{"formula": "Al₃PAs₂", "sg": "P3m1", "xc": "DFT (PBEsol)", "mean electron effective mass [electron masses]": 0.32}
{"formula": "ordered Sn₀.₂₅Si₀.₇₅O₂", "sg": "Immm", "case": "+1.5% equibiaxial strain in (010)", "xc": "r2SCAN+D3(BJ)-ATM", "energy relative to the unstrained cell [meV/atom]": 8.266, "mean in-plane stress, positive in tension [GPa]": 9.703}
{"formula": "AlInPSb", "sg": "Pmm2", "case": "+2.4% [001] uniaxial strain", "xc": "r2SCAN meta-GGA", "theoretical band gap [eV]": 0.52}
{"formula": "CrOBr (chromium oxybromide)", "case": "freestanding sheet, isotropic in-plane strain of -3%", "xc": "r2SCAN meta-GGA", "net magnetic moment [μB per atom]": 1.00}
{"formula": "MoSSe", "sg": "P63mc", "case": "+2.4% biaxial strain in the (0001) plane", "measured": "MoSSe (Janus 2H-type monolayer, P3m1): highest zone-centre phonon 444 cm⁻¹ (monolayer, 10 K, Raman)", "xc": "DFT-LDA", "remark": "without LO-TO splitting", "highest zone-center phonon frequency [cm⁻¹]": 433}
{"formula": "SnZrTe₄", "sg": "P2/m", "xc": "PBE+D3(BJ)", "density [g/cm³]": 6.534, "mean distance to the nearest neighbour [Å]": 2.904, "lattice constant a [Å]": 6.347, "lattice constant b [Å]": 3.923, "lattice constant c [Å]": 7.353, "β of the conventional cell [°]": 90.50}
{"formula": "Ni2VSb", "sg": "Fm-3m", "xc": "AM05", "density of states within about 0.2 eV of the Fermi level [states/eV per atom]": 1.048, "mean Fermi velocity [10⁵ m/s]": 1.997, "spin polarisation near the Fermi level [%]": 59.86, "largest spin moment on one atom [μB]": 1.351}
{"formula": "ordered AlP₀.₅As₀.₅", "sg": "R3m", "xc": "DFT (PBE)", "theoretical smallest direct gap [eV]": 2.224}
{"formula": "AlGaCu₂O₄", "sg": "P2/m", "case": "7.5 GPa", "xc": "DFT (PBE)", "lattice constant a [Å]": 5.028, "lattice constant b [Å]": 2.893, "lattice constant c [Å]": 5.942, "density [g/cm³]": 5.762, "mean distance to the nearest neighbour [Å]": 1.877}
{"formula": "CuIrV₂Sc₂", "sg": "P4/mmm", "xc": "DFT (PBEsol)", "formation energy [eV per atom]": -0.16}
{"formula": "cubic cesium lead tribromide", "case": "-3% [110] uniaxial strain", "xc": "GW (G0W0@PBE)", "theoretical band gap [eV]": 2.25}
{"formula": "Fe₄CdB₄Pb", "sg": "Cmmm", "xc": "r2SCAN meta-GGA", "density of states within about 0.2 eV of the Fermi level [states/eV per atom]": 0.613, "spin polarisation near the Fermi level [%]": -42.98, "largest spin moment on one atom [μB]": 1.828}
{"formula": "Al₂ScBiO₆", "sg": "R3", "xc": "DFT (PBEsol)", "volume [Å³ per atom]": 10.4}
{"formula": "Ge2SSe", "case": "sheet", "xc": "DFT (PBE)", "electron affinity [eV]": 3.30}
{"formula": "WHfLi₂O₆", "sg": "P4/m", "xc": "DFT (PBEsol)", "remark": "doubtful", "hole mass (harmonic mean over directions) [m_e]": 0.539}
{"formula": "Sn₃S₂Se", "sg": "P3̄m1", "xc": "optB88-vdW", "formation energy [eV per atom]": -0.57}
{"formula": "ZnPtCd₂", "sg": "P4/mmm", "xc": "DFT (PBEsol)", "density [g/cm³]": 11.67, "mean distance to the nearest neighbour [Å]": 2.818, "lattice constant c [Å]": 5.662, "mean distance from the Cd site to its 10 nearest neighbours [Å]": 2.843}
{"formula": "Zr₂SnBaO₆", "sg": "Amm2", "xc": "r2SCAN meta-GGA", "remark": "doubtful: it includes the strain energy of another functional's geometry", "formation energy [eV per atom]": -3.10}
{"formula": "ordered Ta₀.₅Nb₀.₅O₂", "sg": "Pmmm", "xc": "DFT (PBEsol)", "volume [Å³ per atom]": 11.7}
{"formula": "dhcp aluminum", "measured": "Al (Fm-3m): bulk modulus 77 GPa (polycrystal, rolled)", "xc": "EAM (force field)", "bulk modulus [GPa]": 72}
{"formula": "K2NiF4-type CoLa₂O₄", "case": "spin polarisation off", "xc": "DFT (PBE)", "remark": "doubtful", "energy relative to the ferromagnetic start [meV per Co atom]": 283.1}
{"formula": "GeSi3C3Sn", "sg": "P3m1", "case": "at 12 GPa", "xc": "GFN1-xTB (tight binding)", "density of states within about 0.2 eV of the Fermi level [states/eV per atom]": 0.133}
{"formula": "ordered Mg₀.₅Hg₀.₅S", "sg": "R3m", "xc": "DFT (PBE)", "hole mass (harmonic mean over directions) [m_e]": 0.306, "shear modulus (Hill average) [GPa]": 17.32, "Young's modulus (Hill average) [GPa]": 46.83, "elastic constant C11 [GPa]": 82.87, "elastic constant C12 [GPa]": 42.19}
{"formula": "LiBO2", "sg": "P21/c", "xc": "DFT (PBEsol)", "mean electron effective mass [electron masses]": 0.63}
{"formula": "spinel Ti₂MgO₄", "case": "2.5 GPa", "xc": "GFN1-xTB (tight binding)", "volume [Å³ per atom]": 9.1}
{"formula": "ZnCaO₂", "sg": "P4̄m2", "case": "+1.5% equibiaxial strain in (001)", "xc": "DFT (PBEsol)", "theoretical smallest direct gap [eV]": 1.736}
{"formula": "ZnCd₃S₂Se₂", "sg": "Pm", "xc": "r2SCAN meta-GGA", "theoretical band gap [eV]": 1.09}
{"formula": "ordered MoS₀.₅Se₁.₅", "case": "freestanding sheet, uniaxial strain ε_xx = +3%, x ∥ shortest lattice vector", "xc": "HSE06@PBE", "remark": "doubtful", "ionization potential [eV]": 5.43}
{"formula": "ordered Hg₀.₂₅Zn₀.₇₅S", "sg": "P4̄m2", "xc": "r2SCAN meta-GGA", "volume [Å³ per atom]": 21.0}
{"formula": "Al₂GaYO₆", "sg": "R32", "case": "ordered R3 structure with 75% unlike-atom pairs", "xc": "HSE06@PBE", "theoretical band gap [eV]": 5.46}
{"formula": "ordered Cd₀.₅Zn₀.₅O", "sg": "Cmmm", "xc": "DFT-LDA", "theoretical band gap [eV]": 0.00}
{"formula": "LiNiO₂ (lithium nickelate)", "sg": "Fd3̄m", "xc": "DFT (PBE)", "volume [Å³ per atom]": 8.6}